compound, symmetry, system, theory, remark, net magnetic moment μ [μB/atom], experimental value
NiPt, Pm-3m, same cell size and shape as NiAl, PBE, -, 0.00, "unstrained Ni0.5Pt0.5 (alloy, Fm-3m): saturation moment per atom = 0.22 μB (average moment per atom)"
LaSbFe2O6, R32, -, PBEsol, -, 0.60, -
La2Co3, Cmce, "ε_[001] = +2.4%, uniaxial", r2SCAN+rVV10, -, 0.50, -
Pb2HfRuO6, P4/mmm, -, HSE06, -, 0.20, -
Fe2CoPt, Amm2, -, LDA, -, 1.78, -
WTi2VO8, Cmm2, -, r2SCAN+rVV10, -, 0.25, -
Nd2AlGaO6, R-3, "+3% biaxial strain parallel to (0001), zero out-of-plane strain", PBEsol, -, 0.60, -
TiNbCo4, Pmma, "+2.4% biaxial strain parallel to (010), zero out-of-plane strain", PBEsol, doubtful, 0.32, -
Na4MnF7, I-4m2, -, r²SCAN, -, 0.00, -
Li2FeO3, C2/m, -1% isotropic strain within the (001) plane, PBEsol, -, 0.33, -
WCrO6, P4/mmm, -, SCAN, "doubtful: the run may have ended in a false, metastable or unconverged electronic or spin state", 0.00, -
NdMn2Si2, I4/mmm, -, r²SCAN, -, 1.48, "saturation moment per atom = 1.03 μB (ThCr2Si2 type, powder, 4.2 K, at 20 kOe, Faraday method)"
BaNbMnAs2, I-4m2, -, MS2, -, 0.42, -
Li2Mn3GaO8, R-3m, under 8 GPa, r²SCAN, -, 0.57, -
D03 Fe3Ga, Fm-3m, -, PBE, -, 1.48, -
CoFe, Amm2, -, PBEsol, -, 2.19, CoFe (Pm-3m): saturation moment per atom = 2.5 μB (0 K)